First-principles data

| formula | symmetry | system | functional | remark | result | measured |
|---|---|---|---|---|---|---|
| K3SeO4F | I4/mcm | - | HSE | - | atomic volume 17.5 Å³/atom | - |
| Ru2Si | Fm-3m | - | r²SCAN-L | - | E_f -0.10 eV atom⁻¹ | - |
| Sn2Pb3Si3 | Amm2 | - | GGA-PBEsol | doubtful: the k-mesh, or the interpolation on it, may be too coarse | average DOS within approximately ±0.2 eV of the Fermi level 0.152 states/eV per atom | - |
| LaRuCoSi2 | I-4m2 | - | GGA-PBEsol | - | atomic volume 16.5 Å³/atom | - |
| Au2CuAgIn4Te8 | Amm2 | +3% biaxial strain in the (001) plane | r²SCAN | - | E(ε) − E(0) 7.842 meV/atom; mean in-plane stress σ_∥ (positive = tensile) 1.281 GPa | - |
| KScIn2Br6 | R3 | - | PET-OMat-S (machine-learned potential) | - | Hill shear modulus 3.10 GPa; E_VRH 8.56 GPa; elastic tensor component C11 18.51 GPa; elastic tensor component C12 13.95 GPa; elastic tensor component C13 9.00 GPa; elastic tensor component C33 11.83 GPa | - |
| BaSrNiSbO6 | F-43m | +2% biaxial strain in the (001) plane, other dimensions held | GGA-PBEsol | doubtful: the average over energy may be far from the value at the Fermi level itself, and can even change the other way | average DOS within approximately ±0.2 eV of the Fermi level 0.253 states/eV per atom | - |
| C17H22B10 | P-1 | at 1 GPa | PET-OMat-S+D3(BJ) (machine-learned potential) | - | atomic volume 8.5 Å³/atom | C17H22B10 (P-1) at ambient pressure: volume 9.63 Å³/atom (293 K, diffraction) |
| Pd5AuSn3 | P63/mcm | at 5 GPa | r²SCAN | - | ΔV/V_0 -3.082 % | - |
| SiO2 | C2/m | - | evGW0@PBEsol | - | computed lowest direct bandgap 9.022 eV | SiO2 (P42/mnm): optical gap 8.75 eV (single crystal, 290 K, optical absorption threshold) |
| WGe2 | I4/mmm | +3.6% biaxial strain in the (001) plane | GGA-PBEsol | - | average DOS within approximately ±0.2 eV of the Fermi level 0.255 states/eV per atom; average electron speed at the Fermi level 4.016 10⁵ m/s; E(ε) − E(0) 47.12 meV/atom; mean in-plane stress σ_∥ (positive = tensile) 13.23 GPa | - |
| CH6BF4N3 | R3m | at 1 GPa | HISS | - | computed lowest direct bandgap 8.296 eV | CH6BF4N3 (R3m) at ambient pressure: optical gap 6.42 eV (UV transmission cut-off edge) |
| MnCo2Pb | Fm-3m | -1.5% uniaxial strain along [001] | SevenNet-0 (machine-learned potential) | - | E(ε) − E(0) 0.567 meV/atom; longitudinal stress in uniaxial tension (+) or compression (−) -0.871 GPa | - |
| Nb10Mo | C2/m | at 4 GPa | GGA-PBEsol | - | atomic volume 16.9 Å³/atom | - |
| VSnPtSe6 | Cm | no spin | rVV10 | - | atomic volume 23.6 Å³/atom | - |
| LaZrN2 | R-3m | +1.5% biaxial strain in the (0001) plane | SG4 | - | average DOS within approximately ±0.2 eV of the Fermi level 0.263 states/eV per atom; average electron speed at the Fermi level 7.537 10⁵ m/s; E(ε) − E(0) 6.013 meV/atom; mean in-plane stress σ_∥ (positive = tensile) 4.620 GPa | - |
| ordered Sn0.25Ge0.75Se0.75Te0.25 | Pm | - | rev-vdW-DF2 | doubtful | electron effective mass 0.35 m₀ | - |
| Co2NiPd | P4/nmm | - | GGA-PBEsol | - | elastic tensor component C11 401.6 GPa; elastic tensor component C12 95.58 GPa; elastic tensor component C13 182.4 GPa; elastic tensor component C33 298.2 GPa; elastic tensor component C44 138.9 GPa; Hill-averaged Poisson ratio 0.298 | - |
| P2Se3 | P-3m1 | - | rev-vdW-DF2 | without LO-TO splitting | highest optical phonon frequency at Γ 357 cm-1 | - |
| CoCuAuNi2 | P4mm | -1.6% biaxial strain in the (001) plane | EAM (force field) | - | atomic volume 12.4 Å³/atom | - |
| KTlAu2I4 | I222 | - | MVS | - | computed VBM–CBM gap 3.24 eV | - |
| NbWB2 | Amm2 | - | GGA-PBEsol | - | E_f -0.66 eV atom⁻¹ | - |
| Mg2Pt9Ni | P4/mmm | - | optB86b-vdW | - | average DOS within approximately ±0.4 eV of the Fermi level 1.006 states/eV per atom | - |
| LaScPtCoZn4 | Amm2 | - | SOGGA | - | average DOS within approximately ±0.2 eV of the Fermi level 0.597 states/eV per atom | - |
| PtTiGeSi | P4mm | - | MACE-MPA-0 (machine-learned potential) | - | Hill shear modulus 46.29 GPa; E_VRH 124.2 GPa; elastic tensor component C11 137.8 GPa; elastic tensor component C12 113.3 GPa; elastic tensor component C13 109.4 GPa; elastic tensor component C33 298.3 GPa | - |
| SrCa5Pt3Li3 | Cm | at 0.5 GPa | GGA-PBEsol | - | atomic volume 26.9 Å³/atom | - |
| CrFCl2 | Immm | +1% biaxial strain in the (001) plane | PBEsol+DMFT | - | maximum long-time d-shell magnetic moment in the paramagnetic phase 3.011 μ_B; largest equal-time local magnetic moment of any d shell 3.146 μ_B | - |
| Mg4ZnSeTe4 | I-4m2 | on the lattice of Cd4ZnSeTe4 | HSE | - | computed lowest direct bandgap 2.647 eV | - |
| AsTe | Fm-3m | - | r²SCAN+D3(BJ) | - | atomic volume 25.2 Å³/atom | - |
| SrPb2SnTe4 | P4/mmm | +1.5% shear strain between [110] and [001] | r²SCAN | - | harmonic average of the effective mass of holes over crystal directions 0.174 m₀; E(ε) − E(0) 0.319 meV/atom; shearing stress (τ) 0.197 GPa | - |
| MgGeO3 | P2_1/m | - | r²SCAN+D3(BJ) | - | electron effective mass 0.38 m₀ | - |
| ordered In0.25Ga0.25Al0.5Sb | P222 | - | OFR2 | - | average DOS within approximately ±0.2 eV of the Fermi level 0.368 states/eV per atom | - |